Formula  Space group  System  Functional  Remark  Calculated minimum vertical gap between the valence and conduction bands [eV]  measured
Tl4Nb2S11  P-1  at the r2SCAN+rVV10 geometry  evGW0  -  2.28  -
TlSe-type thallium indium ditelluride  -  -  RPBE  -  1.02  -
3C-SiC  F-43m  -  RPBE  -  4.53  smallest direct gap 6.0 eV (3C, 298 K)
scheelite YLF  -  based on the r2SCAN crystal structure  G0W0@r2SCAN  -  12.49  band gap 10.3 eV (scheelite, single crystal)
La4Cu6MnS10  P-1  -  r2SCAN+rVV10  -  1.71  -
monoclinic WO3  P21/c  on the r2SCAN structure  HISS  -  3.57  smallest direct gap 3.5 eV (direct optical gap, photoelectrochemical)
LiBa4Ga5Se12  P-421c  -  revPBE+D3  -  1.99  -
chalcopyrite silver indium selenide  I-42d  at the r2SCAN+rVV10 geometry  r2SCAN0  -  1.79  band gap 1.2 eV (powder, optical band gap)
Cs2AgBiCl6 double perovskite  Fm-3m  on the r2SCAN+rVV10 structure  PBE0  -  4.52  -
δ-aluminum oxyhydroxide  Pmn21  -  HSE06+D3  -  8.16  -
rutile-type cobalt(II) fluoride  -  -  rVV10  -  0.77  -
CsYZnSe3  Cmcm  at the r2SCAN+rVV10 geometry  G0W0@r2SCAN  -  3.82  band gap 2.29 eV (orthorhombic, single crystal, (001) face)
K2AgVS4  Fddd  -  HSE06+D3  -  2.44  -
Ba2InSbSe5  Cmc21  at the r2SCAN+rVV10 geometry  B3LYP  -  2.34  -
BaZnOS  Cmcm  on the r2SCAN structure  G0W0@HSE06  -  4.52  -
Tl2Hg3S4  C2/c  -  HSE06+D3  -  2.36  -
thiospinel iron chromium sulfide  -  -  HSE06+D3  D3 may have made this false  1.99  -
Cs2CuNbSe4  Fddd  at the r2SCAN+rVV10 geometry  DD-RSH-CAM with spin-orbit coupling  -  3.63  -
alpha-copper gallium oxide  -  -  HSE06  -  3.80  CuGaO2 (Pna21): band gap 1.47 eV (powder, diffuse reflectance absorption edge)
Pb2NbO2(SeO3)2Cl  P21  on the r2SCAN structure  DD-r2SCANH with spin-orbit coupling  -  4.66  -
Sm2Ti2O5S2  I4/mmm  on the r2SCAN structure  CAM-B3LYP  4f levels left out  4.73  band gap 2.13 eV
trippkeite (copper(II) metaarsenite)  -  -  PBE  -  0.98  -
1T-zirconium disulfide  -  at the r2SCAN+rVV10 geometry  HSE06  -  2.39  -
hexagonal gallium nitride  -  based on the r2SCAN crystal structure  HISS  -  4.05  band gap 3.39 eV (2H, direct)